First-principles data

At the PET-OMAD-S+D3(BJ) (machine-learned potential) level, Cl in Cmce (at 6 GPa) shows a mean atomic volume of 19.0 Å^3/atom. Experiment gives Cl (Cmce) at ambient pressure a volume of 27.89 Å³/atom (55 K, diffraction). At the EAM (force field) level, Au₈Pt₃ in C2/m shows a mean atomic volume of 16.3 Å^3/atom. According to MACE-MPA-0 (machine-learned potential), MoCo4Pt in F-43m has a mean atomic volume of 12.0 Å^3/atom. According to PET-MAD-S 1.6 (machine-learned potential), BeMg₅SSe₅ in R3 has a mean atomic volume of 24.1 Å^3/atom. According to r²SCAN+D3(BJ), As₂Ga₂Se₃Te₃ in P2/m has a mean atomic volume of 24.9 Å^3/atom. At the SevenNet-0 (machine-learned potential) level, Ir5Al7 in P3m1 shows a mean atomic volume of 14.7 Å^3/atom. At the PET-OMat-S (machine-learned potential) level, In₂Rh in Fm3̄m shows a mean atomic volume of 21.8 Å^3/atom. According to GGA-PBEsol, Bi₂S₆Sr in P3̄1m has a mean atomic volume of 27.3 Å^3/atom. According to rSCAN, PtTiGeSi in P4mm has a mean atomic volume of 15.3 Å^3/atom. At the r²SCAN level, RuIn3 in P42/mnm (-0.8% uniaxial strain along [100]) shows a mean atomic volume of 22.5 Å^3/atom. At the MACE-MPA-0 (machine-learned potential) level, Sc3InN4 in C2/c (+1.5% biaxial strain in the (001) plane) shows a mean atomic volume of 12.0 Å^3/atom. According to HSE, Si₃U in Pm3̄m has a mean atomic volume of 15.8 Å^3/atom. Experimentally, it has a volume of 16.36 Å³/atom (diffraction). At the PET-MAD-S 1.6 (machine-learned potential) level, AsMg₆Pd₈Sb in P2/m (+0.5% (001) biaxial strain) shows a mean atomic volume of 16.1 Å^3/atom. At the optPBE-vdW level, NiAg2Sn3 in P3m1 shows a mean atomic volume of 22.2 Å^3/atom. At the GGA-PBEsol level, Lu₂SSe₂ in Immm (uniaxial [001] strain of -1%) shows a mean atomic volume of 24.9 Å^3/atom. According to PET-OMat-S (machine-learned potential), Cd₃Ga₄PtSr₂ in P4̄m2 has a mean atomic volume of 23.7 Å^3/atom. At the HSE level, SrAg3 in Pnma shows a mean atomic volume of 24.4 Å^3/atom. At the PET-MAD-S 1.6 (machine-learned potential) level, YRuIr in Imma (-1.2% biaxial strain in the (001) plane) shows a mean atomic volume of 17.7 Å^3/atom. According to GGA-PBEsol, CHg₂LaOs₂ in P4/mmm has a mean atomic volume of 18.0 Å^3/atom. At the MACE-MPA-0 (machine-learned potential) level, Ag₂Se in P3̄m1 shows a mean atomic volume of 20.8 Å^3/atom. Measurements on Ag2Se (P212121) find a volume of 19.86 Å³/atom (290 K, diffraction). According to r²SCAN, Al₄IrNi₂Pt in Pmm2 has a mean atomic volume of 12.9 Å^3/atom. At the HSE06+D3 level, Br₄Ge in C2/c shows a mean atomic volume of 38.8 Å^3/atom. In experiments on Br4Ge (P21/c), the volume is 34.68 Å³/atom (93 K, diffraction). According to GGA-PBEsol, elpasolite BiBr₆Cs₂Na has a mean atomic volume of 36.7 Å^3/atom. According to GGA-PBEsol, CoGaO₆Sr in P3̄1c has a mean atomic volume of 12.8 Å^3/atom.